Simulation summary

orthorhombic LiSr$_2$Sn$_3$ intermetallic (Pmmn) by GGA-PBE -> volume per atom 30.4 Å³/atom
Ba2SnCl6 (P-62m) by r2SCAN+rVV10 -> volume per atom 26.9 Å³/atom
hexagonal Ba$_4$BeO$_3$Te$_2$ (P6$_3$/mmc) by r2SCAN meta-GGA -> volume per atom 29.6 Å³/atom
CsVF6 (R-3) by r2SCAN+rVV10 -> volume per atom 16.1 Å³/atom
hexagonal NaBC (P6$_3$/mmc) by r2SCAN meta-GGA -> volume per atom 9.4 Å³/atom
hexagonal lanthanum platinum antimonide LaPtSb (P6$_3$/mmc) by r2SCAN+rVV10 -> volume per atom 25.2 Å³/atom
Li2SnO3 (C2/c) by HSE06 hybrid DFT -> volume per atom 9.7 Å³/atom
orthorhombic barium yttrium copper telluride BaYCuTe$_3$ (Cmcm) by r2SCAN+rVV10 -> volume per atom 30.9 Å³/atom; vs observed: volume = 30.44 Å³/atom (diffraction)
monoclinic AgICl$_2$ (C2/m) by r2SCAN+D4 -> volume per atom 27.6 Å³/atom
monoclinic rubidium tin chloride RbSnCl$_3$ (P2$_1$/m) by r2SCAN+rVV10 -> volume per atom 31.5 Å³/atom
SrPt2Ge2 (I4/mmm) by r2SCAN meta-GGA -> volume per atom 20.1 Å³/atom
triclinic Ag$_3$Pt$_2$(CN)$_7$ (P1), without spin polarization by r2SCAN meta-GGA -> volume per atom 23.5 Å³/atom